Crystal  Space group  System  Theory  Remark  Result  lab value
trigonal BaTiAs<sub>2</sub>O<sub>8</sub>  P-3, no. 147  Sn<sub>As</sub>, 1 in 6  vdW-DF-cx  -  net spin magnetisation per cell 0.999 μB; maximum site-projected spin moment 0.488 μB  -
rhombohedral Zn<sub>3</sub>Si<sub>3</sub>WO<sub>12</sub>  R3, no. 146  Hg<sub>Zn</sub>, 1 in 6  optB88-vdW  doubtful: it includes the strain energy of another functional's geometry  substitution energy E<sub>sub</sub> 2.8 eV  -
monoclinic NbPd(100) slab  C2/m, no. 12  18.1 Å film  MS1  doubtful: it includes the strain energy of another functional's geometry  surface energy γ 1.9 J m⁻²  -
NbPd<sub>2</sub>  -  (110)-oriented film, about 9 Å thick  DFT (r2SCAN)  -  electron work function 4.7 eV  -
BaScCuSe3  P21/m  Sb substituting for Se (next to 1 Cu and 2 Sc), 1 in 12  hybrid DFT (HSE06)  doubtful: a missing or small moment may come from starting with too little spin, or none  computed largest eigenvalue gap in the neighborhood of the Fermi level 1.084 eV; computed HOMO-LUMO energy gap ΔE<sub>HL</sub> 0.000 eV  -
monoclinic MgGa<sub>5</sub>(100) slab  C2/m, no. 12  9.1 Å film  hybrid DFT (HSE06)  doubtful: it includes the strain energy of another functional's geometry  surface energy γ 0.6 J m⁻²  -
orthorhombic HfTi<sub>2</sub>C  Cmmm, no. 65  neutral O<sub>i</sub>, 36-atom cell, from the pure elements  DFT (r2SCAN)  -  ΔE<sub>f</sub> -5.5 eV  -
monoclinic Ga<sub>7</sub>P<sub>3</sub>As<sub>3</sub>Sb  Cm, no. 8  neutral V<sub>Ga</sub> (site 6 of 7), 42-atom cell  hybrid DFT (HSE06)  -  computed HOMO-LUMO energy gap ΔE<sub>HL</sub> 0.000 eV  -
tetragonal Ba<sub>3</sub>Ti<sub>2</sub>O<sub>6</sub>(101) slab  I4/mmm, no. 139  7.8 Å film  hybrid DFT (HSE06)  -  computed bandgap 0.0 eV  -
rhombohedral Mg<sub>3</sub>Ga<sub>2</sub>O<sub>6</sub>  R3m, no. 160  neutral V<sub>Ga</sub> (5-fold site), 33-atom cell, from the pure elements  SevenNet-0 (machine-learned potential)  -  ΔE<sub>f</sub> 8.3 eV  -
tetragonal ZrCoBC(100) slab  P4/nmm, no. 129  5.0 Å film  DFT (PBEsol)  -  electron work function 4.4 eV  -
tetragonal Cs<sub>2</sub>TlCl<sub>5</sub>(100) slab  I4mm, no. 107  19.3 Å film  hybrid DFT (HSE06)  -  computed bandgap 3.6 eV  -
trigonal Cs<sub>2</sub>SnCl<sub>6</sub>  P-3m1, no. 164  neutral V<sub>Cl</sub>, 27-atom cell  hybrid DFT (HSE06)  -  computed largest eigenvalue gap in the neighborhood of the Fermi level 2.210 eV; computed HOMO-LUMO energy gap ΔE<sub>HL</sub> 1.208 eV; net spin magnetisation per cell 1 μB; maximum site-projected spin moment 0.248 μB  undoped Cs2SnCl6 (Fm-3m): optical gap 4.66 eV (diffuse reflectance)
orthorhombic AlSiP<sub>3</sub>(100) slab  Pnma, no. 62  11.7 Å film  MS0  doubtful: it includes the strain energy of another functional's geometry  surface energy γ 0.9 J m⁻²  -
cubic Ta<sub>3</sub>Zn<sub>2</sub>N  P4<sub>1</sub>32, no. 213  Hf<sub>Ta</sub>, 1 in 12  DFT (PBEsol)  -  substitution energy E<sub>sub</sub> -0.2 eV  -
MAX-phase Mo<sub>2</sub>GaC  -  As<sub>Ga</sub>, 1 in 8  r2SCAN+rVV10  -  mean density of states in a window of roughly ±0.4 eV centred on E<sub>F</sub> 0.513 states/eV per atom  -
orthorhombic Co<sub>4</sub>Pd<sub>3</sub>(100) slab  Immm, no. 71  6.5 Å film  DFT-LDA  -  electron work function 4.5 eV  -
monoclinic Gd<sub>2</sub>SCl<sub>4</sub>  C2/c, no. 15  neutral S<sub>Cl</sub> (next to 2 Gd), 28-atom cell, from the pure elements  TM  doubtful: it includes the strain energy of another functional's geometry  ΔE<sub>f</sub> 2.6 eV  -
HfPd5In4  P4/mmm  (101) surface, 9.7 Å film  DFT (r2SCAN)  -  electron work function 4.5 eV  -
monoclinic Cd<sub>4</sub>HgSeTe<sub>4</sub>(010) slab  Cm, no. 8  6.8 Å film  DFT (PBEsol)  -  VBM depth below vacuum 5.2 eV  -
orthorhombic YbNiGa(001) slab  Pnma, no. 62  3.7 Å film  SOGGA  -  electron work function 2.7 eV  -
rhombohedral Pb<sub>3</sub>Sn<sub>2</sub>Se<sub>5</sub>(11-20) slab  R-3m, no. 166  8.5 Å film  hybrid DFT (HSE06)  -  computed bandgap 1.4 eV  -
hexagonal Mg<sub>3</sub>NiIn<sub>3</sub>Ge<sub>2</sub>  P-62m, no. 189  -  DFT (PBEsol)  -  stiffness matrix element C33 81.08 GPa; stiffness matrix element C44 26.52 GPa; ν<sub>H</sub> 0.361; v<sub>L</sub> (polycrystal) 3.941 km s⁻¹; speed of sound (shear waves, polycrystal) 1.837 km s⁻¹; Debye temperature derived from elastic moduli 228.6 K  -
Zr6Al2P  P-62m  -  PET-OMat-S (machine-learned potential)  -  volume 20 Å^3/atom  -
Ca2WO5  C2  -  DFT-LDA  doubtful  direction-averaged hole mass m<sub>h</sub> (harmonic mean) 2.294 m₀  -
tetragonal HfPd<sub>4</sub>Zn<sub>5</sub>(101) slab  P4/mmm, no. 123  12.1 Å film  DFT-LDA  -  electron work function 4.2 eV  -
cubic Cs<sub>2</sub>TlMnCl<sub>6</sub>(110) slab  Fm-3m, no. 225  14.9 Å film  hybrid DFT (HSE06)  -  electron work function 5.9 eV  -
Ni8Sb  I4/mmm  (001) surface, 3.6 Å film  DFT (PBEsol)  -  surface energy γ 2.2 J m⁻²  -
orthorhombic Nb<sub>6</sub>WIr  Amm2, no. 38  neutral H<sub>i</sub>, 32-atom cell, from the pure elements  DFT (r2SCAN)  -  ΔE<sub>f</sub> -0.1 eV  -
triclinic Cu<sub>3</sub>AgGe<sub>2</sub>S<sub>6</sub>  P1, no. 1  -  BEEF-vdW  doubtful: it includes the strain energy of another functional's geometry  formation energy from the elements -0.3 eV/atom  -
CaPdGa2Ge  I4mm  (100) surface, 4.1 Å film  DFT (PBEsol)  doubtful  mean density of states in a window of roughly ±0.2 eV centred on E<sub>F</sub> 0.610 states/eV per atom  -
monoclinic In<sub>3</sub>Al<sub>5</sub>PAs<sub>7</sub>  Pm, no. 6  neutral Al<sub>As</sub> (site 7 of 7), 32-atom cell, from the pure elements  hybrid DFT (HSE06)  doubtful: it includes the strain energy of another functional's geometry  ΔE<sub>f</sub> 3.7 eV  -